Simulation summary

| crystal | space group | case | functional | volume [Å³/atom] | expt. |
|---|---|---|---|---|---|
| MgAs2O6 | P-31m | - | r²SCAN | 10 | - |
| monoclinic Ti2KCsO12I2 | #5 | +2.4% biaxial strain in the (001) plane | HSE06 | 17 | - |
| SrPb2N2 | P-3m1 | - | WC | 20 | - |
| LiH3N3C3S3Cl | R3m | - | HSE06 | 17 | - |
| Fe2CoPt2Ni3 | Pmmm | at 8 GPa | PBEsol | 12 | - |
| trigonal Nb6Mg3O11 | #164 | -2.25% biaxial strain in the (0001) plane | PBEsol | 11 | unstrained Nb6Mg3O11 (P-3m1): volume 11.80 Å³/atom (diffraction) |
| rock-salt InP | - | -1% biaxial strain in the (001) plane | PET-MAD-S 1.6 (machine-learned potential) | 20 | unstrained InP (F-43m): volume 25.41 Å³/atom (diffraction) |
| tetragonal Ir4Ti3 | #139 | - | PBEsol | 15 | - |
| tetragonal MgEu4Sr | #123 | - | r²SCAN | 42 | - |
| monoclinic InSe | #12 | -1% uniaxial strain along [100] | HSE06+D3 | 29 | - |
| orthorhombic KAsHf2O6 | #38 | at 3 GPa | r²SCAN | 13 | - |
| Si3GeC2 | Cmc21 | +0.5% uniaxial strain along [100] | PBEsol | 13 | - |
| MgPd4Zn2Ga | Cmmm | - | r²SCAN | 14 | - |
| hexagonal AlInV4C2 | #187 | - | PBEsol | 12 | - |
| monoclinic BF2 | #14 | at 2 GPa | HSE06+D3 | 12 | BF2 (P21/c) at ambient pressure: volume 14.07 Å³/atom (diffraction) |
| hexagonal Sn2Rh3Ba | #191 | -1% biaxial strain in the (11-20) plane | HSE06 | 21 | - |
| Ba2LaTaO6 | R-3 | -0.75% uniaxial strain along [1-100] | r²SCAN | 16 | - |
| rhombohedral In3Se4 | #166 | at 4 GPa | rVV10 | 24 | - |
| tetragonal PbCoCu2Se4 | #121 | - | PET-OMat-S (machine-learned potential) | 24 | - |
| orthorhombic Mo3CAs | #63 | +0.5% biaxial strain in the (001) plane | MACE-MPA-0 (machine-learned potential) | 13 | - |
| GeSi2O6 | C222 | - | PBEsol | 15 | - |
| Sr7In3O2 | Cmmm | +2% uniaxial strain along [100] | PBEsol | 28 | - |
| CdSnS | P3m1 | +1.2% biaxial strain in the (0001) plane | r²SCAN | 24 | - |
| tetragonal SnPd2SrP | #107 | -1.2% biaxial strain in the (001) plane | r²SCAN | 20 | - |
| rhombohedral Al2SiSe | #166 | - | PBEsol | 18 | - |
| tetragonal Ga2Se2Te | #109 | -1.5% biaxial strain in the (001) plane | SOGGA | 27 | unstrained Ga2Se2Te (I41md): volume 28.26 Å³/atom (diffraction) |
| monoclinic TiSSe | #5 | C2 order | r²SCAN | 28 | - |
| rhombohedral ZnCN2 | #166 | - | PBEsol | 11 | ZnCN2 (I-42d): volume 13.16 Å³/atom (293 K, diffraction) |
| C6H3I3 | P212121 | at 4.5 GPa | rev-vdW-DF2 | 15 | C6H3I3 (P212121) at ambient pressure: volume 18.62 Å³/atom (161 K, diffraction) |
| cubic Nb | #229 | -2% uniaxial strain along [001] | SevenNet-l3i5 (machine-learned potential) | 18 | unstrained Nb (Im-3m): volume 18.56 Å³/atom (diffraction) |
| trigonal RuNiF6 | #149 | - | PBEsol | 11 | - |
| monoclinic GaAlIn2S4 | #5 | C2 order with 33% unlike pairs | r²SCAN | 25 | - |